DFT results

Q: What does GGA-PBEsol give for SnGeC8 [Cm, No. 8]?
A: The density of states within about 0.4 eV of the Fermi level is 0.081 states/eV per atom.

Q: What does GGA-PBEsol give for Al substituting for Ge in SrCd2Ge2 [I4/mmm] (1 in 10)?
A: The density of states within about 0.4 eV of the Fermi level is 0.338 states/eV per atom.

Task: estimate the rVV10 result for NbTi2SnS8 [C2, No. 5].
Answer: density of states within about 0.4 eV of the Fermi level 0.299 states/eV per atom

Q: What does GGA-PBEsol give for a neutral vanadium-on-Ru antisite in VRu2Zn [P4/mmm, No. 123] (calculated in a cell of 32 atoms)?
A: The density of states within about 0.4 eV of the Fermi level is 0.706 states/eV per atom, the spin polarisation near the Fermi level is 5.16 %, the net spin moment of the cell is 1.378 μB and the largest spin moment on one atom is 1.068 μB.

Q: What does BEEF-vdW give for a neutral vacant Sn site in Pd4Cu3Sn2 [C2/m, No. 12] (calculated in a cell of 36 atoms)?
A: The density of states within about 0.4 eV of the Fermi level is 0.337 states/eV per atom.

Task: estimate the r²SCAN result for Pd substituting for Pt (site 1 of 2) in Pt3Al [I4/mcm] (1 in 24).
Answer: density of states within about 0.4 eV of the Fermi level 0.487 states/eV per atom

Task: estimate the WC result for Cu6ZnO8 [I4/mmm, No. 139].
Answer: density of states within about 0.4 eV of the Fermi level 0.465 states/eV per atom

Q: What does optB88-vdW give for Sb substituting for Sn (next to 6 Se) in TaSn2SSe5 [P3m1] (1 in 8)?
A: The density of states within about 0.4 eV of the Fermi level is 0.300 states/eV per atom.

Task: estimate the WC result for Sn substituting for Al in Ba2Mg3Al [R-3m] (1 in 4).
Answer: density of states within about 0.4 eV of the Fermi level 0.798 states/eV per atom

Q: What does GGA-PBEsol give for Ca3LaY4C16 [I4mm]?
A: The density of states within about 0.4 eV of the Fermi level is 0.208 states/eV per atom and the energy of mixing from LaYC4 and CaYC4 in the P4/nmm structure is 1.970 meV/atom.

Q: What does vdW-DF2 give for Zr-site Ti (site 2 of 2) in CaSc2Zr3N6 [P-1, No. 2] (1 out of 9)?
A: The density of states within about 0.4 eV of the Fermi level is 0.228 states/eV per atom.

Q: What does GGA-PBEsol give for In-site Cd in Sc2InSe [P63/mmc, No. 194] (1 out of 8)?
A: The density of states within about 0.4 eV of the Fermi level is 0.615 states/eV per atom.

Q: What does GGA-PBEsol give for Ni-site Pt (5-fold site) in ScNi2Ge3 [Fmmm, No. 69] (1 out of 8) (remark: doubtful: it relaxed to a cell whose proportions differ from the given one's by over 8%)?
A: The density of states within about 0.4 eV of the Fermi level is 0.514 states/eV per atom.

Task: estimate the DFT-LDA result for L12 TaCo3.
Answer: density of states within about 0.4 eV of the Fermi level 1.146 states/eV per atom

Task: estimate the r2SCAN+SOC result for neutral interstitial Ge in BaGa2Ge2 [Cmcm, No. 63] (calculated in a cell of 30 atoms).
Answer: density of states within about 0.4 eV of the Fermi level 0.200 states/eV per atom

Task: estimate the r2SCAN-L result for Cu-site Pt in Ca2CuO3 [Immm, No. 71] (20% Pt-doped) (remark: doubtful: the average over energy may be far from the value at the Fermi level itself, and can even change the other way).
Answer: density of states within about 0.4 eV of the Fermi level 0.115 states/eV per atom

Q: What does r2SCAN+SOC give for B-site Cl (9-fold site) in Ba2Pd5B4 [C2/m, No. 12] (1 out of 12)?
A: The density of states within about 0.4 eV of the Fermi level is 0.263 states/eV per atom.

Task: estimate the GGA-PBEsol result for Nb substituting for Sc in Sc2PdCu2 [P4/mbm] (1 in 12).
Answer: density of states within about 0.4 eV of the Fermi level 0.775 states/eV per atom

Q: What does GGA-PBEsol give for N substituting for C (site 1 of 6) in TiMoSiC3 [P3m1] (1 in 18)?
A: The density of states within about 0.4 eV of the Fermi level is 0.370 states/eV per atom.

Q: What does r2SCAN+rVV10 give for Zr5Co2Ga [I4/mcm, No. 140]?
A: The density of states within about 0.4 eV of the Fermi level is 0.988 states/eV per atom.

Q: What does r2SCAN-L give for Ba3Ti2MoO9 [P-3m1, No. 164]?
A: The density of states within about 0.4 eV of the Fermi level is 0.296 states/eV per atom.

Q: What does GGA-PBEsol give for neutral interstitial Pd in LaY3Pd12 [P4/mmm, No. 123] (calculated in a cell of 32 atoms)?
A: The density of states within about 0.4 eV of the Fermi level is 0.479 states/eV per atom.

Q: What does GGA-PBEsol give for neutral interstitial N in Nb2V2CN3 [P3m1, No. 156] (calculated in a cell of 32 atoms)?
A: The density of states within about 0.4 eV of the Fermi level is 0.385 states/eV per atom.

Q: What does r²SCAN give for Mn6Fe6CoNi2 [Cm] (remark: doubtful: the cell isn't fully relaxed)?
A: The density of states within about 0.4 eV of the Fermi level is 0.637 states/eV per atom, the spin polarisation near the Fermi level is -48.83 %, the largest spin moment on one atom is 3.598 μB and the energy of mixing from Mn2Fe2Ni and Mn2Fe2Co in the R3m structure is -438.8 meV/atom.

Task: estimate the r2SCAN+SOC result for a neutral vacant Ge site in Ti3TaGe2Si6 [C222, No. 21] (calculated in a cell of 24 atoms).
Answer: density of states within about 0.4 eV of the Fermi level 0.406 states/eV per atom

Task: estimate the PBEsol+SOC result for SnGe5Si2 [P3m1].
Answer: density of states within about 0.4 eV of the Fermi level 0.130 states/eV per atom

Q: What does r²SCAN give for Cu3Nb2O8 [P-1, No. 2] (remark: not the ground state)?
A: The density of states within about 0.4 eV of the Fermi level is 0.045 states/eV per atom, the spin polarisation near the Fermi level is -26.90 % and the largest spin moment on one atom is 0.675 μB.
As measured, it has an ordered moment of 0.89 μB (triclinic, polar helicoidal magnetic phase, powder, for Cu, 1.6 K).

Q: What does GGA-PBEsol give for a neutral Pt-on-Al antisite (next to 6 Al and 6 Cu) in PtCu3Al3 [R3m, No. 160] (calculated in a cell of 28 atoms)?
A: The density of states within about 0.4 eV of the Fermi level is 0.376 states/eV per atom.

Task: estimate the DFT-LDA result for Mg3RhPt2 [P-3m1, No. 164].
Answer: density of states within about 0.4 eV of the Fermi level 0.247 states/eV per atom

Task: estimate the rev-vdW-DF2 result for Se-site S in 2H-NbSe2 (1 out of 16) (remark: doubtful: the cells may differ in a second way, such as a distortion that only some of them made, so their differences needn't come from the stated change).
Answer: density of states within about 0.4 eV of the Fermi level 0.703 states/eV per atom

Q: What does rev-vdW-DF2 give for HfSeTe [C2/m, No. 12]?
A: The density of states within about 0.4 eV of the Fermi level is 0.141 states/eV per atom.

Task: estimate the HSE result for Ca2Ru2O7 [I41/amd, No. 141].
Answer: density of states within about 0.4 eV of the Fermi level 0.427 states/eV per atom